[r2SCAN] orthorhombic ZrHf3O8 in Immm, No. 71, cell parameters taken from ZrTi3O8: average electron effective mass = 0.72 m₀
[WC] orthorhombic Ag5CuSn2 in Pmm2, No. 25, under uniaxial strain of +2.4% in the [100] direction, other dimensions fixed: electronic density of states near the Fermi level (within about 0.2 eV) = 0.279 states/eV per atom
[PBEsol] WMoTe4, 2D sheet, biaxially strained in plane by +1.2%: hole effective mass (harmonic mean over directions) = 0.515 m₀, ΔE vs. the undeformed cell = 3.136 meV atom⁻¹, mean in-plane 2D stress (positive = tensile) = 1.283 N/m
[PW91] tetragonal NaBiHf2O6 in P4mm, No. 99: average electron effective mass = 0.97 m₀
[mBJ] YInAlN3 in P21: average electron effective mass = 0.47 m₀
[PET-OMat-S (machine-learned potential)] marcasite-type nickel diarsenide, ε_[010] = +2.4%, uniaxial: ΔE vs. the undeformed cell = 5.942 meV atom⁻¹, uniaxial stress (tension positive) = 4.885 GPa
[PBE] tetragonal Ba2MnCoO6 in P4/mmm, No. 123: ΔHf = -1.87 eV/atom
[PBE] rhombohedral KSbN2O8 in R-3, No. 148, +3% (0001) biaxial strain, out-of-plane dimension fixed: calculated bandgap = 2.06 eV
[LDA] monoclinic Cd2InVO6 in C2/m, No. 12: average electron effective mass = 1.00 m₀
[PBEsol] cubic perovskite KMnF3 in Pm-3m: Debye temperature from elastic constants = 390.4 K [experiment: Debye temperature = 418 K (295 K, from elastic constants)]
[PET-OMAD-S+D3(BJ) (machine-learned potential)] orthorhombic Ga2HfZrP4F2 in Imm2, No. 44, under an applied pressure of 6 GPa: cell volume per atom = 17.1 Å³/atom
[SevenNet-0 (machine-learned potential)] Sr3HfSn2O9 in P4/mmm: ΔHf = -2.62 eV/atom
[PBE] rhombohedral Li2MgSnGe2 in R3m, No. 160, biaxially strained by -0.8% in the (0001) plane: electronic density of states near the Fermi level (within about 0.2 eV) = 0.153 states/eV per atom, ΔE vs. the undeformed cell = 0.931 meV atom⁻¹, mean biaxial stress (tension positive) = -0.794 GPa
[r2SCAN] trigonal CdMg3S3Te in P3m1, No. 156, biaxially strained by +1% in the (0001) plane: ε⊥ (normal to the (0001) plane) = -0.877 %
[PBE+D3] rhombohedral GaAl3O6 in R3, No. 146: calculated smallest valence-to-conduction band gap at the same k-point = 4.630 eV [experiment: GaAl3O6 (alloy, R-3c): band gap = 7.88 eV (film, XPS energy-loss onset)]
[PBE] hexagonal HfSiC2 in P63mc, No. 186: calculated bandgap = 1.06 eV
[PBE] tetragonal Co2ZrSi2 in I4/mmm, No. 139: ΔHf = -0.80 eV/atom
[r²SCAN+SOC] rock-salt lead(II) sulfide, strained +1.2% in shear between [001] and [110]: ΔE vs. the undeformed cell = 0.241 meV atom⁻¹, shear stress τ = 0.241 GPa
[PBE+D3(BJ)] rhombohedral BiSbSe3 in R3m, No. 160: C44 = 30.64 GPa
[PET-OMat-S (machine-learned potential)] In2TeSe, 2D sheet (remark: without LO-TO splitting): top zone-centre optical mode = 202 1/cm
[r2SCAN] Cu2PbGeS4 in I-4, -2.4% biaxial strain in the (001) plane: ε⊥ (normal to the (001) plane) = 3.245 %
[PBE] Mg4HfSiO8 in C2/m, at 16 GPa: calculated smallest valence-to-conduction band gap at the same k-point = 3.665 eV
[PET-OMat-S (machine-learned potential)] CoPdSi2 in P21, -1.5% uniaxial strain along [010]: cell volume per atom = 12.5 Å³/atom
[LDA] trigonal Cd3S2Te in P3m1, No. 156, -3% (0001) biaxial strain, out-of-plane dimension fixed (remark: without LO-TO splitting): top zone-centre optical mode = 322 1/cm
[MACE-MPA-0 (machine-learned potential)] monoclinic TaW2N3 in Cm, No. 8: lowest zone-center optical phonon frequency (negative if imaginary) = 112.6 1/cm
[PW91] InGaSe2, 2D sheet: calculated smallest valence-to-conduction band gap at the same k-point = 1.692 eV
[MACE-MPA-0 (machine-learned potential)] rhombohedral scandium aluminate in R32, No. 155, R32 chemical order, 88% hetero-pairs: ΔHf = -3.34 eV/atom
[LDA] monoclinic W3MoGeSi7 in Cm, No. 8 (remark: doubtful: it includes the strain energy of another functional's geometry): ΔHf = -0.41 eV/atom
[PBEsol] 2H-barium manganite in P63/mmc, No. 194, biaxially strained by -0.75% in the (0001) plane: maximum site-projected spin moment = 2.667 μB, ΔE vs. the undeformed cell = 1.219 meV atom⁻¹, mean biaxial stress (tension positive) = -1.714 GPa [experiment: unstrained BaMnO3 (P63/mmc): ordered moment = 1.31 μB (for Mn, 1.7 K, neutron powder diffraction)]
[PBE] orthorhombic GaAlNAs in Pmm2, No. 25, biaxially strained by +0.75% in the (001) plane: a = 3.548 angstrom, b-axis lattice constant = 3.705 angstrom, unit-cell edge length c = 5.075 angstrom, density = 4.621 g/cc, mean distance to the closest neighbouring atom = 2.120 angstrom, shortest center-to-vertex distance in the As coordination polyhedron = 2.393 angstrom
[PBEsol] Pd3Pb2S2 in R-3m, +1% uniaxial strain along [11-20]: ΔE vs. the undeformed cell = 0.256 meV atom⁻¹, uniaxial stress (tension positive) = 0.457 GPa
[GW (G₀W₀@PBE)] monoclinic Sn3CdO4 in Cm, No. 8: calculated bandgap = 1.41 eV